[LDA+U] ilmenite-type ZnTiO₃ (space group R3̄), biaxially strained by +2.4% in the (0001) plane, cell otherwise fixed: calculated band gap E_g = 3.20 eV; vs measured: unstrained ZnTiO3 (R-3): band gap = 3.1 eV
[GGA-PBEsol] Bi₂InSe₄Cl (space group C2/m): ΔE_f = -0.53 eV/atom
[HSE] HfLuB₄ (space group Pmmm) (remark: doubtful: it includes the strain energy of another functional's geometry): ΔE_f = -0.91 eV/atom
[PET-MAD-S 1.6 (machine-learned potential)] BaSrPt (space group I4mm): ΔE_f = -0.66 eV/atom
[r²SCAN] CsNO3 (space group Pmmn) (remark: without LO-TO splitting): top zone-centre optical mode = 1410 cm⁻¹
[GGA-PBEsol] Ta₈Ge₃C (space group P422) (remark: without LO-TO splitting): top zone-centre optical mode = 335 cm⁻¹
[MACE-MPA-0+D3(BJ) (machine-learned potential)] BiSbAlS4Br (space group Cm), -2.4% biaxial strain in the (001) plane (remark: without LO-TO splitting): top zone-centre optical mode = 351 cm⁻¹
[PET-MAD-S 1.6 (machine-learned potential)] LaPtSn (space group P6̄m2), biaxially strained by -3.6% in the (112̄0) plane, cell otherwise fixed: E_strain = 33.56 meV per atom, average in-plane stress (σ_xx + σ_yy)/2 (tensile > 0) = -6.498 GPa
[HSE] Cd2HgS2Te (space group P3m1) (remark: without LO-TO splitting): top zone-centre optical mode = 288 cm⁻¹
[PET-OMAD-S (machine-learned potential)] otavite (CdCO₃), pressure: 4.5 GPa: bulk modulus B_0 = 121 GPa; vs measured: CdCO3 (calcite structure, R-3c): bulk modulus = 97 GPa (powder, 300 K, high-pressure energy-dispersive XRD)
[LDA] Ni₂CuAl₄ (space group I4/mmm): ΔE_f = -0.45 eV/atom
[r2SCAN+SOC] ordered GaP₀.₅Sb₀.₅ (space group R3m), under uniaxial strain of +1.2% in the [0001] direction: density of states N(E) averaged over approximately E_F ± 0.2 eV = 0.017 states/eV per atom